Ta2MoVC4 (Pmm2) / DFT-LDA / theoretical band gap Eg 0.00 eV
Co3RhFe2Ga2 (Fmmm) / r²SCAN / density of states within about 0.4 eV of the Fermi energy 0.434 states/eV per atom / spin polarization near the Fermi level -6.08 % / highest zone-center phonon frequency of the computed cell 306.9 cm⁻¹ / largest local magnetic moment (spin contribution) 3.124 μB / alloy formation enthalpy from the P4/mmm parent compounds Co2FeGa and Rh2FeGa 16.25 meV/atom
BaSrCa2Au4Ag4 (C2/m) / PET-OMat-S (machine-learned potential) / Hill shear modulus 13.94 GPa / Hill-averaged Young's modulus 37.92 GPa / highest zone-center phonon frequency of the computed cell 168.1 cm⁻¹ / alloy formation enthalpy from the P-3m1 parent compounds BaCaAu2Ag2 and SrCaAu2Ag2 2.963 meV/atom / Poisson's ratio from the Hill-averaged bulk and shear moduli 0.360 / longitudinal acoustic velocity (polycrystalline average) 2.798 km/s
YCu2GeSi (I4mm) / GGA-PBEsol / lowest q = 0 optical phonon frequency ν_opt (minus sign if imaginary) 93.44 cm⁻¹
SnTiO3 (P2_1/m) / GGA-PBEsol / CBM effective mass 3.53 m₀
α-PbO2-type SnO2, +2.4% (001) biaxial strain / CHGNet 0.3.0 (machine-learned potential) / strain energy Es 8.137 meV/atom / mean biaxial stress (tension positive) 4.193 GPa
Cs2SrCdBi2 (P-4m2) / HSE (remark: without LO-TO splitting) / highest optical phonon frequency at Γ 138 cm⁻¹
Ba2Bi3 (Immm), +2% biaxial strain in the (001) plane / MACE-MPA-0 (machine-learned potential) / mean atomic volume 40.9 Å^3/atom [expt.: unstrained Ba2Bi3 (Immm): volume = 38.43 Å³/atom (293 K, diffraction)]
TaW3 (P4/mmm) / AM05 / E_f -0.09 eV/atom
Ti4ZrV3Ge4 (I-42m) / PET-MAD-S 1.6 (machine-learned potential) / E_f -0.57 eV/atom
Au2Cu (C2/m) / vdW-DF-C09 (remark: doubtful: it relaxed to a cell whose proportions differ from the given one's by over 8%) / density of states within about 0.4 eV of the Fermi energy 0.280 states/eV per atom
HgGa4Sb4Te (R3m), uniaxially strained by +2% along [11-20] / r²SCAN (remark: doubtful: differences from other cells or methods may come from unequal k-meshes, smearings or other settings) / lowest q = 0 optical phonon frequency ν_opt (minus sign if imaginary) 20.93 cm⁻¹
SrNiSi (P4/nmm) / MACE-MPA-0 (machine-learned potential) / bulk modulus B0 41 GPa
WTa3 (Cmmm) / r2SCAN+SOC / density of states within about 0.2 eV of the Fermi energy 1.028 states/eV per atom / average band velocity magnitude at EF 4.929 10⁵ m/s
KZnCl3 (Cmc21) / rVV10 / E_f -1.63 eV/atom
TiAgF6 (P-1) / r²SCAN / theoretical band gap Eg 0.69 eV
KRbH2F4 (I422) / PET-MAD-S 1.6 (machine-learned potential) / Hill shear modulus 12.37 GPa / Hill-averaged Young's modulus 32.72 GPa / elastic tensor component C11 46.77 GPa / elastic tensor component C12 27.38 GPa / elastic tensor component C13 21.05 GPa / elastic tensor component C33 45.75 GPa
HgZn4Te5 (R3m), uniaxial ε_[1-100] = +3%, ε⊥ = 0 / r²SCAN / strain energy Es 6.438 meV/atom / uniaxial stress σ (positive in tension) 2.251 GPa
Cs2Ag2ThS4 (C2/m) / rev-vdW-DF2 (remark: doubtful) / hole conductivity effective mass (directional harmonic mean) 0.963 m₀
PtNiGeSi (Pmm2), at 7.5 GPa / r²SCAN (remark: without LO-TO splitting) / highest optical phonon frequency at Γ 416 cm⁻¹
LaInCN2O2 (P3m1) / SevenNet-l3i5 (machine-learned potential) (remark: doubtful: the cell is unstable against strain in DFT) / elastic tensor component C11 107.2 GPa / elastic tensor component C12 124.8 GPa / elastic tensor component C13 84.99 GPa / elastic tensor component C33 170.4 GPa / elastic tensor component C44 18.27 GPa
Ti3MoN4 (P-6m2) / PET-OMAD-S (machine-learned potential) / Hill shear modulus 200.6 GPa / Hill-averaged Young's modulus 484.9 GPa / elastic tensor component C11 527.5 GPa / elastic tensor component C12 121.6 GPa / elastic tensor component C13 121.0 GPa / elastic tensor component C33 741.8 GPa
Ti3Ru4Cu (R-3m) / GGA-PBEsol / E_f -0.47 eV/atom
InGeS3 (C2/m) / DFT-LDA / E_f -0.49 eV/atom
Y4HfZrN6 (C2/m) / r2SCAN+SOC / mean atomic volume 13.5 Å^3/atom
KGeSb (P63mc) / PET-OMAD-S (machine-learned potential) / mean atomic volume 31.3 Å^3/atom
YCu4Al2 (I4/mmm) / r2SCAN+SOC / E_f -0.37 eV/atom
Na2BeGeSe3S (P1), -0.75% (001) biaxial strain / DD-RSH-CAM / theoretical direct band gap 3.857 eV
Pb4Se2STe (Cmmm) / GGA-PBEsol / Hill shear modulus 29.28 GPa / Hill-averaged Young's modulus 74.03 GPa / highest zone-center phonon frequency of the computed cell 167.6 cm⁻¹ / Poisson's ratio from the Hill-averaged bulk and shear moduli 0.264 / longitudinal acoustic velocity (polycrystalline average) 3.330 km/s / aggregate shear-wave velocity VS 1.885 km/s
RbNaCdS2 (I-4m2) / EV93 / CBM effective mass 0.31 m₀
Fe2Co3 (I4/mmm) / HSE12 / magnetization M 2.35 μ_B/atom
fluorite-type PtAl2 (Fm-3m), uniaxially strained by +1.2% along [111] / SevenNet-l3i5 (machine-learned potential) (remark: without LO-TO splitting) / highest optical phonon frequency at Γ 237 cm⁻¹